{"formula": "AuY", "sg": "Pm3̄m", "case": "using the MgY cell parameters", "xc": "PBEsol", "remark": "without LO-TO splitting", "highest zone-center phonon [cm⁻¹]": 40}
{"formula": "ordered AlAs₀.₅Sb₀.₅", "sg": "P4̄m2", "case": "at a pressure of 4 GPa", "xc": "PBEsol", "remark": "without LO-TO splitting", "highest zone-center phonon [cm⁻¹]": 375}
{"formula": "fluorite-type AuGa₂", "case": "at a pressure of 2.5 GPa", "xc": "MACE-MPA-0 (machine-learned potential)", "remark": "without LO-TO splitting", "highest zone-center phonon [cm⁻¹]": 143}
{"formula": "zinc-blende InSb", "xc": "PBE", "remark": "without LO-TO splitting", "highest zone-center phonon [cm⁻¹]": 167, "experiment": "highest zone-centre phonon 180 cm⁻¹ (zinc blende, Raman spectroscopy)"}
{"formula": "NaI", "sg": "Fm-3m", "xc": "LDA", "remark": "without LO-TO splitting", "highest zone-center phonon [cm⁻¹]": 132, "experiment": "NaI (Fm-3m): highest zone-centre phonon 115 cm⁻¹ (film, far-infrared transmission)"}
{"formula": "SiC", "sg": "P3m1", "xc": "PET-OMAD-S (machine-learned potential)", "remark": "without LO-TO splitting", "highest zone-center phonon [cm⁻¹]": 910, "experiment": "SiC (3-layer polytype, F-43m): highest zone-centre phonon 795 cm⁻¹ (Raman)"}
{"formula": "LiZnP", "sg": "F-43m", "case": "at 6 GPa", "xc": "PET-OMAD-S (machine-learned potential)", "remark": "without LO-TO splitting", "highest zone-center phonon [cm⁻¹]": 419, "experiment": "LiZnP (F-43m) at ambient pressure: highest zone-centre phonon 363 cm⁻¹ (Raman scattering)"}
{"formula": "perovskite KMgF₃", "xc": "PET-OMAD-S (machine-learned potential)", "remark": "without LO-TO splitting", "highest zone-center phonon [cm⁻¹]": 469, "experiment": "highest zone-centre phonon 457 cm⁻¹ (at room temperature, by far-infrared reflectivity, on a single crystal)"}
{"formula": "cubic GaAs", "case": "at a pressure of 4 GPa", "xc": "PBEsol", "remark": "without LO-TO splitting", "highest zone-center phonon [cm⁻¹]": 279, "experiment": "GaAs (F-43m) at ambient pressure: highest zone-centre phonon 267.5 cm⁻¹ (zone-centre TO phonon)"}
{"formula": "A-type La₂O₃", "case": "at a pressure of 4 GPa", "xc": "PBEsol", "remark": "without LO-TO splitting", "highest zone-center phonon [cm⁻¹]": 451, "experiment": "La2O3 (P-3m1) at ambient pressure: highest zone-centre phonon 408 cm⁻¹ (single crystal, Raman spectroscopy)"}
{"formula": "LiIS₃", "sg": "P6₃", "xc": "PBEsol", "remark": "without LO-TO splitting", "highest zone-center phonon [cm⁻¹]": 513}
{"formula": "β-cristobalite SiO₂", "sg": "I4̄2d", "case": "uniaxial [001] strain of +1%", "xc": "PBEsol", "remark": "without LO-TO splitting", "highest zone-center phonon [cm⁻¹]": 1110, "experiment": "unstrained SiO2 (P42/mnm): highest zone-centre phonon 966.2 cm⁻¹ (Raman)"}
{"formula": "ordered Ta₀.₅Nb₀.₅W", "sg": "F4̄3m", "xc": "PBEsol", "remark": "without LO-TO splitting", "highest zone-center phonon [cm⁻¹]": 237}
{"formula": "Ti2NbRu3", "sg": "P4/mmm", "xc": "PBEsol", "remark": "without LO-TO splitting", "highest zone-center phonon [cm⁻¹]": 325}
{"formula": "sulvanite Cu3NbTe4", "sg": "P-43m", "xc": "PBEsol", "remark": "without LO-TO splitting", "highest zone-center phonon [cm⁻¹]": 261}
{"formula": "NaCl-type ScBi", "xc": "PET-OMAD-S (machine-learned potential)", "remark": "without LO-TO splitting", "highest zone-center phonon [cm⁻¹]": 194}